r2SCAN run on zinc-blende boron monophosphide, Te replacing B (Te(B)), 1-in-27 replacement (remark: doubtful: the moment doesn't fit the electron count, so bands are partly filled on this k-mesh) finished: theoretical largest eigenvalue gap in the neighborhood of the Fermi level = 0.416 eV, theoretical energy separation between the highest filled and lowest empty states = 0.000 eV; vs lab value: undoped BP (zinc blende, F-43m): band gap = 2.0 eV
HSE06 run on ε-InSe in P-6m2, Bi substituting for Se (site 1 of 2), 1 in 16 finished: theoretical largest eigenvalue gap in the neighborhood of the Fermi level = 0.605 eV, theoretical energy separation between the highest filled and lowest empty states = 0.000 eV; vs lab value: undoped InSe (P-6m2): band gap = 1.31 eV (4 K, near-band-edge photoluminescence peak)
DD-RSH-CAM run on 4H-carborundum, Ag replacing Si (Ag(Si)) (site 1 of 2), 1-in-16 replacement (remark: doubtful) finished: theoretical largest eigenvalue gap in the neighborhood of the Fermi level = 1.073 eV, cell spin magnetic moment = 0.500 μ_B, largest atomic spin magnetic moment = 0.146 μ_B; vs lab value: undoped SiC (4H, P63mc): band gap = 3.3 eV (approximate)
PBEsol run on Ag2GaBO4 in I-4, tetragonal finished: theoretical largest eigenvalue gap in the neighborhood of the Fermi level = 0.364 eV, theoretical energy separation between the highest filled and lowest empty states = 0.364 eV
HSE06+D3(BJ) run on Sn2Ge2SSe7 in Pm, monoclinic finished: theoretical largest eigenvalue gap in the neighborhood of the Fermi level = 0.741 eV, theoretical energy separation between the highest filled and lowest empty states = 0.741 eV
HSE06 run on delafossite LaCuO2 in R-3m, Ti substituting for Cu, 1 in 8 finished: theoretical largest eigenvalue gap in the neighborhood of the Fermi level = 1.396 eV, theoretical energy separation between the highest filled and lowest empty states = 1.080 eV, cell spin magnetic moment = 3 μ_B
r2SCAN run on VP2O7 in P21, monoclinic, Nb replacing vanadium (Nb(V)), 1-in-4 replacement finished: theoretical largest eigenvalue gap in the neighborhood of the Fermi level = 1.541 eV, theoretical energy separation between the highest filled and lowest empty states = 0.000 eV
PBE0 run on ilmenite zinc tin trioxide finished: theoretical largest eigenvalue gap in the neighborhood of the Fermi level = 4.131 eV, theoretical energy separation between the highest filled and lowest empty states = 4.131 eV; vs lab value: band gap = 3.7 eV (powder, optical absorption)
LDA run on ScPb2BiO6 in P21/c, monoclinic finished: theoretical largest eigenvalue gap in the neighborhood of the Fermi level = 1.087 eV, theoretical energy separation between the highest filled and lowest empty states = 1.087 eV
r2SCAN run on Ga4NP3 in Pmm2, Te substituting for P (site 2 of 2), 1 in 12 finished: theoretical largest eigenvalue gap in the neighborhood of the Fermi level = 0.285 eV, theoretical energy separation between the highest filled and lowest empty states = 0.000 eV
r2SCAN run on YSc2In3Se6 in C2/m, Cl substituting for Se (site 1 of 2), 1 in 18 (remark: doubtful: the cells may differ in a second way, such as a distortion that only some of them made, so their differences needn't come from the stated change) finished: theoretical largest eigenvalue gap in the neighborhood of the Fermi level = 0.965 eV
HSE06 run on MgY2Te4 in I41/amd, Bi substituting for Mg, 1 in 4 finished: theoretical largest eigenvalue gap in the neighborhood of the Fermi level = 1.041 eV, theoretical energy separation between the highest filled and lowest empty states = 0.000 eV
HISS run on PbCdZn2Se4 in I-4 finished: theoretical largest eigenvalue gap in the neighborhood of the Fermi level = 1.828 eV, theoretical energy separation between the highest filled and lowest empty states = 1.828 eV
HSE06 run on Na2GeS3 in P21/c, monoclinic finished: theoretical largest eigenvalue gap in the neighborhood of the Fermi level = 3.658 eV, theoretical energy separation between the highest filled and lowest empty states = 3.658 eV
HSE06 run on Cs2Se2O5 in P1 finished: theoretical largest eigenvalue gap in the neighborhood of the Fermi level = 5.138 eV, theoretical energy separation between the highest filled and lowest empty states = 5.138 eV
DD-RSH-CAM run on CsScS2 in P63/mmc, hexagonal, In replacing Sc (In(Sc)), 1-in-8 replacement finished: theoretical largest eigenvalue gap in the neighborhood of the Fermi level = 3.037 eV, theoretical energy separation between the highest filled and lowest empty states = 3.037 eV
SCAN0 run on CaLaAgSe3 in P21/m, monoclinic, Te replacing Se (Te(Se)) (next to 1 Ag), 1-in-12 replacement finished: theoretical largest eigenvalue gap in the neighborhood of the Fermi level = 2.604 eV, theoretical energy separation between the highest filled and lowest empty states = 2.604 eV
HSEsol run on Na2BeS2 in C2/c, monoclinic, O replacing S (O(S)), 1-in-12 replacement finished: theoretical largest eigenvalue gap in the neighborhood of the Fermi level = 4.128 eV, theoretical energy separation between the highest filled and lowest empty states = 4.128 eV
HSE12s run on Cs16SeCl11Br4 in C2/m, monoclinic finished: theoretical largest eigenvalue gap in the neighborhood of the Fermi level = 2.640 eV, theoretical energy separation between the highest filled and lowest empty states = 1.664 eV, largest atomic spin magnetic moment = 0.878 μ_B
r2SCAN0 run on Cd2Sn2PSb3 in C2, monoclinic, neutral missing Sn atom (v(Sn)), supercell of 32 atoms finished: theoretical largest eigenvalue gap in the neighborhood of the Fermi level = 1.221 eV, theoretical energy separation between the highest filled and lowest empty states = 1.221 eV
r2SCAN run on Ag2Al2SSe3 in C2 finished: theoretical largest eigenvalue gap in the neighborhood of the Fermi level = 1.966 eV, theoretical energy separation between the highest filled and lowest empty states = 1.966 eV
PBEsol run on GeSi2C3 in Cm finished: theoretical largest eigenvalue gap in the neighborhood of the Fermi level = 0.257 eV, theoretical energy separation between the highest filled and lowest empty states = 0.257 eV
PBEsol run on Zn5STe4 in Cm, monoclinic, In replacing Zn (In(Zn)) (next to 4 Te), 1-in-25 replacement finished: theoretical largest eigenvalue gap in the neighborhood of the Fermi level = 0.881 eV, theoretical energy separation between the highest filled and lowest empty states = 0.000 eV
HSE12 run on K4H2ClBr in P2/m, monoclinic, neutral missing H atom (v(H)) (site 2 of 2), supercell of 32 atoms finished: theoretical largest eigenvalue gap in the neighborhood of the Fermi level = 2.817 eV, theoretical energy separation between the highest filled and lowest empty states = 1.315 eV, cell spin magnetic moment = 1 μ_B, largest atomic spin magnetic moment = 0.023 μ_B